Computed values

| Formula | Symmetry | System | experimental value | Functional | Remark | Result |
|---|---|---|---|---|---|---|
| TaW3S4Se4 | P3m1 | Sc at the W position (ScW) (site 1 of 3), substitution level 1/9 | - | DFT (PBE) | - | N(E) within ~0.4 eV of E_F 0.327 states/eV per atom |
| B1 RbBr | - | neutral vacancy on the Br sublattice (VBr), 32-site supercell, μ_Br at the Br-rich limit | - | PET-OMat-S (machine-learned potential) | - | E_form 3.82 eV |
| NaCl-type ScAs | - | - | volume 20.39 Å³/atom (diffraction) | r2SCAN meta-GGA | - | volume per atom 20.6 Å³/atom |
| Pb2HfTiO6 | P4mm | neutral vacancy on the Ti sublattice (VTi), 40-atom supercell | - | r2SCAN+rVV10 | - | theoretical largest spacing between adjacent energy levels near the Fermi level 2.449 eV; theoretical electronic gap between occupied and empty levels 0.395 eV |
| TiCrSe2 | P-3m1 | - | - | DFT-LDA | - | theoretical energy gap 0.00 eV |
| HfNbN2 | P-6m2 | - | - | DFT (PBEsol) | - | a-axis length 3.021 Å; unit cell dimension c 5.492 Å |
| In2Ga | Fmmm | - | - | PW91 | doubtful: it includes the strain energy of another functional's geometry | formation energy 0.05 eV/atom |
| HfZr2TiN4 | R3m | neutral Hf vacancy, 32-atom cell | - | DFT (PBE) | - | N(E) within ~0.4 eV of E_F 0.315 states/eV per atom |
| ordered LiMg0.75Cd0.25 | R-3m | In at the Mg position (InMg) (8-fold site), substitution level 1/12 | - | LAK | doubtful: it includes the strain energy of another functional's geometry | ΔE_sub -0.82 eV |
| AgSe | F-43m | - | - | DFT (PBEsol) | - | formation energy 0.13 eV/atom |
| ordered WS1.5Te0.5 | Pmc21 | 2D form, 1L | - | PBE+D3(BJ) | - | theoretical direct band gap 1.626 eV |
| LaIrSi3 | I4mm | (100) facet, 8.6 Å thick | - | r2SCAN meta-GGA | - | electron work function 4.08 eV |
| C15 HfZn2 | Fd-3m | - | - | PW91 | doubtful | N(E) within ~0.4 eV of E_F 0.911 states/eV per atom |
| Fe3Co2Ni | P4/mmm | Cu at the Ni position (CuNi), substitution level 1/4 | - | DFT (PBE) | - | a-axis length 2.882 Å; unit cell dimension c 8.354 Å; average distance from the dopant site to its 8 nearest neighbors 2.487 Å; relative change in mean atomic volume 0.330 % |
| MgTe | P63mc | (10-10) surface, 7.9 Å film | - | PBE+D3 | - | CBM depth below vacuum 3.78 eV |
| BiSbS3 | P-1 | neutral Li at an interstitial site (Li_i), 30-atom cell, chemical potentials of the pure elements | - | PET-OMat-S+D3(BJ) (machine-learned potential) | - | E_form -1.51 eV |
| ZnTiO3 | Pna21 | (010) facet, 5.1 Å thick | bulk ZnTiO3 (R-3): band gap 3.1 eV | HSE06 hybrid DFT | - | theoretical energy gap 4.55 eV |
| H2CdO2 | P-3m1 | 2D form, 1L | H2CdO2 (P-3m1): band gap 4.45 eV (nanostructure, 40 nm, optical absorption) | HSE06@PBE | - | theoretical energy gap 3.88 eV |
| LaSn4 | Cmcm | - | - | DFT-LDA | - | theoretical energy gap 0.00 eV |
| Sc2H3F3 | R32 | Cl substituting for F, 1 in 12 | - | DFT (PBE) | - | a-axis length 5.536 Å; unit cell dimension c 13.93 Å; average distance from the dopant site to its 2 nearest neighbors 2.486 Å; relative change in mean atomic volume -1.665 % |
| RuNiAgAl2 | I4mm | - | - | r2SCAN meta-GGA | - | N(E) within ~0.4 eV of E_F 0.478 states/eV per atom |
| δ′-Ti2N | I41/amd | (001) surface, 13.2 Å film | - | DFT (PBEsol) | - | surface energy 2.16 J m-2 |
| Si4C | I-4m2 | Sb substituting for Si (site 5 of 5), 12.5% Sb | - | AM05 | - | N(E) within ~0.4 eV of E_F 0.214 states/eV per atom |
| L12 Fe3Ni | - | neutral vacancy on the Ni sublattice (VNi), 32-atom supercell | - | DFT (PBEsol) | - | N(E) within ~0.4 eV of E_F 1.377 states/eV per atom; DOS spin polarization near E_F 2.67 %; highest spin magnetic moment among all atomic sites 2.212 Bohr magnetons |